DFT results

Q: What does PBE0@PBE give for Zn3S2Se (space group P3m1) (-1.5% biaxial strain in the (0001) plane)?
A: The calculated direct band gap is 3.412 eV.

Task: estimate the vdW-DF-cx result for Al2InN3 (space group Imm2).
Answer: calculated direct band gap 1.783 eV

Q: What does AM05 give for SrGa2O4 (strontium gallate) (space group P21)?
A: The calculated direct band gap is 3.203 eV.

Task: estimate the DFT (r2SCAN) result for ZnMgO2 (space group P-6m2) (+2% (10-10) biaxial strain).
Answer: calculated direct band gap 2.393 eV
As measured, ZnMgO2 (alloy, P63mc) has a band gap of 4.5 eV (film).

Task: estimate the hybrid DFT (HSE06) result for AlGa2InAs4 (space group Pmm2).
Answer: calculated direct band gap 1.326 eV

Task: estimate the DD-RSH-CAM result for Al3InP2As2 (space group P-4m2) (uniaxially strained by +1% along [110]).
Answer: calculated direct band gap 2.014 eV

Task: estimate the DFT-LDA result for InB3N4 (space group P-43m) (+2% biaxial strain in the (111) plane, other dimensions held).
Answer: calculated direct band gap 3.238 eV

Q: What does PBEsol0 give for Hf2ZrGeO8 (space group I-4)?
A: The calculated direct band gap is 7.083 eV.